Simulation summary

| Compound | Symmetry | System | lab value | Theory | Remark | Result |
|---|---|---|---|---|---|---|
| Al2NiRu2 | I4mm | -1.2% strain applied along the [001] axis | - | PBEsol | - | atomic volume 12.7 A^3/atom |
| Co3U | R-3m | +1.5% (0001) biaxial strain | - | PBEsol | - | strain perpendicular to the (0001) plane -1.097 % |
| PbInSb | P63mc | +1.5% (0001) biaxial strain | - | r²SCAN | doubtful | electronic density of states near the Fermi level (within about 0.2 eV) 0.361 states/eV per atom |
| WCaSe4 | P2/c | - | - | HSE06 | - | volumetric mass density 5.867 g cm⁻³; avg. NN distance rNN 2.511 Å; unit-cell parameter a 6.690 Å; lattice parameter b 7.047 Å; lattice parameter c 6.669 Å; β (conventional cell) 103.6 degrees |
| GaIn7P5As3 | P3m1 | - | - | PET-OMat-S+D3(BJ) (machine-learned potential) | - | E_form -0.18 eV/atom |
| ordered Sn0.75Ge0.25Se | R3m | - | - | LDA | - | E_form -0.33 eV/atom |
| Cr2SrKRbO8 | R3m | +4.5% biaxial strain in (0001), no Poisson relaxation | - | HSE06 | - | avg. NN distance rNN 1.864 Å; shortest bond length from Cr to its first coordination sphere 1.597 Å; distance from chromium to the furthest atom in its first coordination sphere 1.643 Å |
| NiPtNb2 | P21/m | - | - | PET-OMat-S (machine-learned potential) | - | G_Hill 75.67 GPa; Hill-averaged Young's modulus 201.1 GPa; Poisson's ratio (Hill) 0.329; polycrystalline longitudinal sound velocity 5.034 km s⁻¹; transverse elastic wave velocity in the polycrystal 2.543 km s⁻¹; θD^el 339.7 K |
| C16H4Cl4N4 | P-1 | - | - | r²SCAN+D3(BJ) | doubtful | mh* (harmonic average over directions) 1.420 m_e |
| SnFr2H6 | P-3m1 | - | - | r²SCAN | - | mh* (harmonic average over directions) 1.271 m_e; G_Hill 9.86 GPa; Hill-averaged Young's modulus 24.50 GPa; elastic modulus C11 36.75 GPa; elastic modulus C12 12.30 GPa |
| Ga2Ag2ScSr | P-3m1 | - | - | rev-vdW-DF2 | - | electronic density of states near the Fermi level (within about 0.2 eV) 0.527 states/eV per atom |
| AlGa4InN6 | Pmm2 | - | - | PET-MAD-S 1.6 (machine-learned potential) | - | θD^el 600.9 K |
| Ga2Ca2O5 | Ima2 | +2% (001) biaxial strain | - | HSE06 | - | calculated Eg^dir 3.569 eV |
| NiSr2TeO6 | Immm | UUD spin structure | NiSr2TeO6 (C2/m): optical gap = 3.71 eV (from a Tauc plot for direct transitions, at 298 K, by diffuse reflectance, on a powder) | HSE06 | - | calculated band gap 3.34 eV |
| AlCoFe | P63/mmc | - | - | LDA (VWN) | - | electronic density of states near the Fermi level (within about 0.2 eV) 0.933 states/eV per atom; spin polarisation near the Fermi level -36.35 %; maximum local spin moment 2.198 μB |
| GaZnMg | P63/mmc | - | - | r²SCAN+SOC | - | atomic volume 17.4 A^3/atom |